According to OFR2, K2Cd2STe2 (C2/m) has a volume per atom of 32.2 Å³/atom.
At the PET-OMat-S (machine-learned potential) level, ScMnGe (P4/nmm) shows a volume per atom of 16.7 Å³/atom.
According to DFT (PBEsol), Lu3Sc3Al2N (Fmm2) has a volume per atom of 20.2 Å³/atom.
According to DFT (PBEsol), Ag3ScAl2O6 (C2/m) has a volume per atom of 11.8 Å³/atom.
At the DFT (PBEsol) level, ZrTi3Pt4Pd8 (I4/mmm) shows a volume per atom of 14.9 Å³/atom.
Measurements on KBS2 (R-3c) find a volume of 24.41 Å³/atom (diffraction). According to HSE06 hybrid DFT, KBS2 (potassium metathioborate) (R-3c) has a volume per atom of 25.6 Å³/atom.
According to HSE06 hybrid DFT, Au2AsPO8 (P-4) has a volume per atom of 13.3 Å³/atom.
At the HSE06 hybrid DFT level, 4H-germanium carbide shows a volume per atom of 11.9 Å³/atom.
At the HSE06 hybrid DFT level, CsRb3Cd2Sn2Te8 (P222) shows a volume per atom of 38.6 Å³/atom.
According to DFT (PBEsol), LaScCu2Ni2 (P-3m1) has a volume per atom of 16.9 Å³/atom.
At the DFT (PBEsol) level, Mn2Ru5RhGa4 (Cm) (remark: not the ground state) shows a volume per atom of 13.1 Å³/atom.
According to PBE0, Ca2Al2SiGeO8F2 (C2) has a volume per atom of 11.1 Å³/atom.
When La2Rh5B4 (Fmmm) is measured, the volume is 14.17 Å³/atom (diffraction). According to DFT (PBEsol), La2Rh5B4 (Fmmm) has a volume per atom of 13.9 Å³/atom.
According to EAM (force field), PtAu3 (P-6m2) has a volume per atom of 17.6 Å³/atom.
Experimentally, Sb2S3 (Pnma) has a volume of 24.33 Å³/atom (225 K, diffraction). At the HSE06+D3 level, Sb2S3 (antimony trisulfide) (P2_1/c) shows a volume per atom of 27.2 Å³/atom.
At the SevenNet-l3i5 (machine-learned potential) level, BaPdInGa (R3m) shows a volume per atom of 27.6 Å³/atom.
According to r2SCAN meta-GGA, Hf3WPd4Si4 (Pm) has a volume per atom of 15.5 Å³/atom.
According to r2SCAN meta-GGA, MgCd4Se2Te3 (R3m) has a volume per atom of 32.3 Å³/atom.
In the lab, V2O5 (C2/m) shows a volume of 12.42 Å³/atom (diffraction). At the r2SCAN+D3(BJ) level, V2O5 (vanadium pentoxide) (C2/m) shows a volume per atom of 12.4 Å³/atom.
At the DFT (PBEsol) level, SrRuTeO6 (P312) shows a volume per atom of 14.1 Å³/atom.
According to PET-OMat-S (machine-learned potential), Rh2NiInC (P4/mmm) has a volume per atom of 13.2 Å³/atom.
According to r2SCAN meta-GGA, Ba3Mg3Au6ZnCd2 (C2) has a volume per atom of 25.0 Å³/atom.
According to DFT (PBEsol), SnPb2CdS4 (P4/mmm) has a volume per atom of 23.8 Å³/atom.
At the DFT (PBEsol) level, Ti4TaN4 (I4/m) shows a volume per atom of 10.4 Å³/atom.
According to HSE06 hybrid DFT, K2PbGe2Se4 (C2/m) has a volume per atom of 28.7 Å³/atom.
At the r2SCAN+D3(BJ) level, Sb4SeTe5 (P2/m) shows a volume per atom of 31.8 Å³/atom.
According to DFT (PBEsol), MgZnSe2 (Pna2_1) has a volume per atom of 24.2 Å³/atom.
According to SevenNet-0 (machine-learned potential), SiSn (C2) has a volume per atom of 27.2 Å³/atom.
According to DFT (PBEsol), Fe6NiPtN2 (Fm-3m) has a volume per atom of 10.7 Å³/atom.
According to MACE-MPA-0 (machine-learned potential), TaWN2 (Pc) has a volume per atom of 10.5 Å³/atom.
At the SevenNet-0 (machine-learned potential) level, Ta10IrPd (P-1) shows a volume per atom of 17.7 Å³/atom.
At the r2SCAN meta-GGA level, CuCoSnSe4 (Imma) shows a volume per atom of 20.9 Å³/atom.